Calculated properties

At the r²SCAN level, Ni2In-type CaH2 [P63/mmc] (remark: doubtful: it includes the strain energy of another functional's geometry) shows a relative energy vs. the Pnma polymorph of 62.57 meV per atom.

At the PBEsol level, kesterite-type Cu2ZnGeSe4 (under biaxial strain of -1.5% in the (001) plane) shows a volume per atom of 21.2 Å³ per atom. Experimentally, unstrained Cu2ZnGeSe4 (I-42m) has a volume of 21.73 Å³/atom (diffraction).

At the PBE level, YbSi [Cmcm] shows a volume per atom of 23.3 Å³ per atom.

At the PBEsol level, CsCl-type MnHg (remark: not the ground state) shows a volume per atom of 17.1 Å³ per atom. As measured, it has a volume of 18.21 Å³/atom (diffraction).

At the PET-OMat-S (machine-learned potential) level, YCrO3 [Pnma] (-1.5% biaxial strain in the (001) plane) (remark: not the ground state) shows a total energy per atom referenced to zero strain of 5.205 meV per atom and a mean in-plane normal stress in the tension-positive convention of -4.974 GPa.

According to LDA, In2GaSb3 [Imm2] has a volume per atom of 31.7 Å³ per atom.

At the EAM (force field) level, Ni [I4/mmm] shows a volume per atom of 10.9 Å³ per atom. When Ni (Fm-3m) is measured, the volume is 10.94 Å³/atom (293 K, diffraction).

At the revPBE level, InAlSb2 [R3m] shows a calculated minimum direct band gap of 0.298 eV.

According to PBEsol, CoCuAl [F-43m] has a lowest optical phonon frequency at Γ (imaginary shown as negative) of 212.5 cm-1.

At the PBE level, KNa2Cl3 [Immm] shows a calculated band gap of 4.86 eV.

According to PBE+D3(BJ), GdOBr [P4/nmm] (under biaxial strain of -3% in the (001) plane) (remark: without LO-TO splitting) has a maximum zone-center phonon frequency (no LO-TO splitting) of 539 cm-1.

According to MACE-MPA-0 (machine-learned potential), NbReS2Se2 [R3m] (remark: doubtful: it includes the strain energy of another functional's geometry) has a ΔEf of -0.53 eV per atom.